{"formula": "mohite (Cu2SnS3)", "case": "+1% [001] uniaxial strain", "xc": "DFT-HSE06", "calculated band gap [eV]": 0.54}
{"formula": "ZnMoO4", "sg": "P2_1/c, No. 14", "case": "-0.5% biaxial strain parallel to (001)", "experiment": "unstrained ZnMoO4 (wolframite, P2/c): band gap = 3.22 eV", "xc": "HISS", "calculated band gap [eV]": 6.51}
{"formula": "LaAu5Zn", "sg": "I-4m2, No. 119", "xc": "DFT-r2SCAN", "calculated band gap [eV]": 0.00}
{"formula": "HgAl4As4Se", "sg": "R3m", "xc": "GW (G0W0@r2SCAN)", "calculated band gap [eV]": 2.04}
{"formula": "Cs2K2OAt2", "sg": "I4/mmm, No. 139", "xc": "DFT-PBEsol", "calculated band gap [eV]": 1.19}
{"formula": "MoCu5", "sg": "Cmmm", "case": "on the lattice of MoNi5", "xc": "DFT-r2SCAN", "calculated band gap [eV]": 0.00}
{"formula": "Li3CeBi2", "sg": "P-3m1", "case": "-0.75% biaxial strain in the (10-10) plane", "xc": "HISS", "calculated band gap [eV]": 0.34}
{"formula": "TiMo2Ru", "sg": "Immm, No. 71", "xc": "DFT-HSE06", "calculated band gap [eV]": 0.00}
{"formula": "NaLiAu2F8", "sg": "C2/m, No. 12", "case": "+3.6% biaxial strain parallel to (001), zero out-of-plane strain", "xc": "evGW@r2SCAN", "calculated band gap [eV]": 8.20}
{"formula": "Ba4SeTe3", "sg": "Pmmm", "case": "at 1.5 GPa", "xc": "DFT-HSE06", "calculated band gap [eV]": 2.28}
{"formula": "Ca2Rh3Co", "sg": "R-3m, No. 166", "xc": "optB88-vdW", "calculated band gap [eV]": 0.00}
{"formula": "MgZn3Te4", "sg": "R3m, No. 160", "experiment": "MgZn3Te4 (alloy, F-43m): band gap = 2.4 eV (UV-vis-NIR transmittance)", "xc": "B1WC", "calculated band gap [eV]": 2.13}